Computed values

[GW (G₀W₀@HSE06)] rhombohedral Al4C3 (R-3m), +1% uniaxial strain along [11-20]: computed band gap = 2.15 eV; vs observed: unstrained Al4C3 (R-3m): band gap 2.3 eV (single crystal, optical absorption)
[DD-PBE0+SOC] triclinic Be2Zn3CdSe4Te2 (P1, No. 1): computed band gap = 2.28 eV
[HSEsol] tetragonal mercury telluride (HgTe) (P42/mnm, No. 136): computed band gap = 0.00 eV; vs observed: HgTe (F-43m): band gap 0.0 eV (300 K)
[DFT-HSE06] hexagonal YPd2Al (P63/mmc, No. 194): computed band gap = 0.00 eV
[rev-vdW-DF2] LiMgSc2Pt2 (P-1): computed band gap = 0.00 eV
[r²SCAN+D4] monoclinic PoTeSe4 (P2/m, No. 10): computed band gap = 0.41 eV
[DFT-PBEsol] Ca4GeS5 (I4), at 2 GPa: computed band gap = 1.69 eV
[DFT-HSE06] Cd5SnS5Te (P3m1), on the lattice of Pb5SnS5Te: computed band gap = 1.39 eV
[DSH] monoclinic TlRbBi2S4 (C2, No. 5): computed band gap = 2.04 eV
[SCAN+rVV10] orthorhombic Al5NAs4 (Imm2, No. 44): computed band gap = 0.25 eV
[r²SCAN+D3(BJ)] cubic NbRu2Al (Fm-3m, No. 225), (001) in-plane biaxial strain of +1%: computed band gap = 0.00 eV
[DFT-HSE06] tetragonal TiVSi (P4/nmm, No. 129): computed band gap = 0.00 eV
[DFT-HSE06] orthorhombic Sr2Ag2AsPO8 (Amm2, No. 38), +2% [010] uniaxial strain: computed band gap = 3.38 eV
[DFT (LDA)] lonsdaleite silicon, -0.5% [0001] uniaxial strain: computed band gap = 0.25 eV; vs observed: unstrained Si (4-layer polytype, P63/mmc): band gap 1.2 eV (optical transmission)
[optB88-vdW] orthorhombic hafnium digermanide (HfGe2) (Cmcm, No. 63), (010) in-plane biaxial strain of -3%: computed band gap = 0.00 eV; vs observed: unstrained HfGe2 (Cmcm): band gap 0 eV (a metal, no gap)
[DFT-PBEsol] TiPtRu2 (P4/mmm): computed band gap = 0.00 eV
[LAK] D019 WIr3 (P63/mmc): computed band gap = 0.00 eV
[OFR2] trigonal CaIn2Ga2 (P-3m1, No. 164): computed band gap = 0.00 eV
[DFT-HSE06] monoclinic CdMg3ZnS2Te3 (Cm, No. 8), (001) in-plane biaxial strain of -2.4%: computed band gap = 2.07 eV
[DFT-HSE06] tetragonal MgAgCu2 (I-4m2, No. 119): computed band gap = 0.00 eV
[r²SCAN+SOC] orthorhombic ruthenium monoboride (RuB) (Immm, No. 71): computed band gap = 0.00 eV
[rMS-RPBEl] monoclinic CuInW2O8 (C2/c, No. 15): computed band gap = 0.92 eV
[DFT-HSE06] AgCuCdSnSe4 (I-4): computed band gap = 0.74 eV
[optB86b-vdW] monoclinic BaCaAg2AsP (C2/m, No. 12) (remark: doubtful: the gap is so narrow that the bands may be crossed or inverted): computed band gap = 0.03 eV
[HSEsol+SOC] tetragonal PtNi2Si2 (P4/mbm, No. 127): computed band gap = 0.00 eV
[PBEsol+SOC] Sr2Cr3As2O2 (I-4m2): computed band gap = 0.00 eV
[DFT-r2SCAN] Ga4PAs2Sb (Amm2): computed band gap = 0.17 eV
[HISS] chalcopyrite CuAlS2 (I-42d), +3% uniaxial strain along [001], other dimensions held: computed band gap = 3.66 eV; vs observed: CuAlS2 (I-42d): band gap 3.55 eV (as the free exciton's energy, at 10 or 77 K, by photoluminescence, on a single crystal)
[HISS] rhombohedral In4Al4NAs7 (R3m, No. 160), under 3 GPa: computed band gap = 0.38 eV
[DFT-PBEsol] L12 TiCo3 (Pm-3m), +2.4% biaxial strain in the (110) plane, other dimensions held: computed band gap = 0.00 eV
[DFT-HSE06] Ga2Al2N3As (P3m1), at 5 GPa: computed band gap = 0.00 eV
[DFT (LDA)] hexagonal YHfPt4Al2 (P-6m2, No. 187): computed band gap = 0.00 eV